DFT results

Within HSE06@PBE, a (101)-oriented slab of HfO2 (roughly 9 Å in thickness, outermost O sites occupied by S) is found to have an ionization potential of 7.72 eV.
Within GGA-PBE, chalcopyrite CuGaSe2(110) surface (10.0 Å thick film) is found to have an ionization potential of 5.16 eV.
A (10-10) film of BN (about 9 Å thick) was studied in GGA-PBEsol, where its ionization potential equals 6.41 eV.
CdPbSeTe(11-20) surface (P3m1, no. 156) (6.9 Å thick film) was studied in GGA-PBEsol, where its ionization potential equals 5.01 eV.
GeSiN2O(001) surface (P2_1, no. 4) (4.8 Å thick film) was studied in GGA-PBEsol, where its ionization potential equals 6.55 eV.
TiSiO4(010) surface (Cmmm, no. 65) (6.2 Å thick film) was studied in GGA-PBE, where its ionization potential equals 7.70 eV.
In the lab, the (10-10) surface of ZnO (P63mc) shows an ionisation energy of 8 eV ((10-10) face). wurtzite ZnO(10-10) surface (8.4 Å thick film) was studied in PBE+U, where its ionization potential equals 6.19 eV.
Within GGA-PBEsol, HfSnO4(010) surface (Cmmm, no. 65) (6.8 Å thick film) is found to have an ionization potential of 7.59 eV.